1. Al4 Co2 Nb1 Ru3 (P4mm), neutral Ru vacancy (next to 8 Al, 1 Co and 5 Ru), 40 atoms per supercell, pure elements as reference: PET-OMat-S (machine-learned potential) ΔEf 1.52 eV
2. Co3NiB4 (Cm): PBEsol atomic volume 7.6 Å3/atom
3. Hf1 O3 Pb1 (R-3): vdW-DF2 calculated energy gap 3.01 eV; vs measured: Hf1 O3 Pb1 (perovskite, Pbam): band gap 3.4 eV (optical measurement)
4. SrCaCu4O4 (I-4m2): HSE06 atomic volume 14.2 Å3/atom
5. Ba8Pd3P (R-3m), As substituting for P, 1 in 4: PET-OMAD-S (machine-learned potential) substitution energy -0.08 eV
6. C1 N2 Nb3 (P-6m2), neutral Nb vacancy (site 3 of 3), 48 atoms per supercell, pure elements as reference: PET-OMAD-S (machine-learned potential) ΔEf 4.84 eV
7. Pd2 Si1 (P4/nmm): PBEsol density of states within about 0.2 eV of the Fermi energy 0.138 states/eV per atom, Voigt–Reuss–Hill shear modulus 59.37 GPa, polycrystalline Young's modulus (Hill) 161.3 GPa, C11 229.8 GPa, C12 174.3 GPa, C13 141.1 GPa
8. Mo5 Nb1 (C2/m): r2SCAN atomic volume 16.0 Å3/atom
9. Ba2AgZn3 (Fmmm), neutral Ba vacancy (next to 2 Ag and 10 Zn), 24-atom cell: WC density of states within about 0.4 eV of the Fermi energy 0.656 states/eV per atom
10. Sn2ZrF8 (C2/m), Bi substituting for Sn, 1 in 6: HSE06 (remark: doubtful) calculated largest energy gap near the Fermi level 2.194 eV
11. Ba3 Fe1 O6 Sb2 (P-3m1), neutral Sb vacancy, 36 atoms per supercell, pure elements as reference: PBEsol (remark: not the ground state) ΔEf 0.22 eV
12. Ba2 Hf1 Se4 (P2_1/m): SOGGA11 calculated largest energy gap near the Fermi level 2.391 eV, calculated energy of the lowest unoccupied state relative to the highest occupied state 2.391 eV